The (001) surface of BaSi (space group Cmcm) (6.1 Å film) was studied in MACE-MPA-0 (machine-learned potential), where its specific surface energy equals 0.5 J/m².

Within DFT-PBE, As2 B1 Ga1 (space group P-4m2) is found to have a hole effective mass (harmonic mean over directions) of 0.145 m_e.

Within EAM (force field), the (10-10) surface of Cu1 Ta1 (space group R-3m) (4.0 Å thick) is found to have a specific surface energy of 2.1 J/m².

Within DFT (LDA), neutral antisite sulfur on the phosphorus sublattice (S_P) in K1 Li2 P1 S4 (space group I-42m) (relative to the pure elements, supercell of 32 atoms) (remark: doubtful) is found to have a formation enthalpy of 3.1 eV.

Within DFT (r2SCAN), the (101) surface of Ni1 Ru1 Si4 (space group P4/mmm) (15.9 Å thick) (remark: doubtful: the cells may differ in a second way, such as a distortion that only some of them made, so their differences needn't come from the stated change) is found to have a minimum nearest-neighbour distance of 2.254 Å.

Within DFT-PBEsol, the (100) surface of Pd2GaSb (space group Pmn21) (7.4 Å film) is found to have a DOS within ~0.2 eV of EF of 0.444 states/eV per atom.

Within MACE-MPA-0 (machine-learned potential), Al4 As6 Ga2 In1 P1 (space group Cm) is found to have a ΔHf of -0.4 eV per atom.

Within SevenNet-0 (machine-learned potential), neutral antisite lithium on the aluminum sublattice (Li_Al) in Al2 Ga1 Li3 O6 (space group C2/m) (relative to the pure elements, supercell of 36 atoms) is found to have a formation enthalpy of 6.1 eV.

A neutral germanium vacancy (V_Ge) (next to 2 Ge and 2 Si) in Ge4 Si5 Sn1 (space group Imm2) (relative to the pure elements, supercell of 50 atoms) was studied in MACE-MPA-0 (machine-learned potential), where its formation enthalpy equals 2.2 eV.

CdSnHg2Te2S2 (space group P4/mmm) was studied in SevenNet-l3i5 (machine-learned potential), where its alloy formation enthalpy from the P4/mmm parent compounds CdSnHg2Te4 and CdSnHg2S4 equals 27.60 meV atom⁻¹.

Co1 Fe3 (space group Pmma) was studied in PET-OMat-S (machine-learned potential), where its lowest ω_opt(Γ) (< 0 if imaginary) equals 112.1 cm-1.

A neutral O vacancy in ThHf2O6 (space group P-31m) (27-atom cell, from the pure elements) was studied in DFT-PBEsol, where its formation enthalpy equals 6.8 eV.

Within DFT (LDA), bismuth incorporated on the germanium sublattice (Bi_Ge) in Ge1 Si5 (space group P-3m1) (1 out of 8) (remark: doubtful) is found to have a net spin magnetisation per cell of 0.149 μ_B and a largest atomic spin magnetic moment of 0.014 μ_B.

Nitrogen incorporated on the oxygen sublattice (N_O) (site 2 of 2) in Li1 O1 (space group P-62m) (1 out of 18) was studied in DFT-PBE, where its net spin magnetisation per cell equals 1 μ_B and its largest atomic spin magnetic moment equals 0.220 μ_B.

Within DFT-PBE, the (10-10) surface of C2 Cr1 Mo1 (space group P-3m1) (7.3 Å thick) (remark: doubtful) is found to have an E_vac − EF of 4.5 eV.

Within DFT-PBEsol, the (010) surface of In2AuSb3 (space group Imm2) (20.9 Å film) is found to have a specific surface energy of 0.4 J/m².

Al5 Cu2 Ni3 (space group C2/m) was studied in EAM (force field), where its highest Gamma-point phonon wavenumber of the calculated cell equals 318.8 cm-1.

The (001) surface of CoPtAl2 (space group P21) (14.2 Å film) was studied in DFT-PBEsol, where its ⟨dNN⟩ equals 2.420 Å, its film thickness t from the outermost nuclear positions equals 13.06 Å and its minimum nearest-neighbour distance equals 2.384 Å.

A freestanding sheet of S1 Se5 Sn3 (space group Cm) (1L nanosheet) was studied in r²SCAN+D3(BJ), where its cleaving energy equals 0.3 J/m².

Within PBE0@PBE, a sheet of Ge2SSe (space group Pmc21) (3 layers) is found to have a theoretical Eg of 2.1 eV. In the lab, bulk Ge2SSe (alloy, Pnma) shows a band gap of 1.38 eV (polarised absorption and photoreflectance).

Within DFT-PBEsol, N3 Ti2 Zr1 (space group P2/m) is found to have an average distance d_avg from Zr to the 6 nearest atoms of 2.202 Å.

Co1 Fe2 Mn1 (space group P4mm) was studied in MEAM (force field), where its G_Hill equals 64.43 GPa, its Young's modulus E in the Hill approximation equals 172.5 GPa, its C11 equals 207.5 GPa, its C12 equals 167.6 GPa, its C13 equals 152.3 GPa and its C33 equals 241.3 GPa.

A freestanding sheet of orthorhombic GeS (space group Pnma) (1L nanosheet) was studied in rev-vdW-DF2, where its ΔHf equals -0.3 eV per atom.

Within DFT-PBEsol, the (100) surface of CeAgSb2 (space group P4/nmm) (6.5 Å film) is found to have a total magnetic moment per atom of 0.1 Bohr magnetons per atom.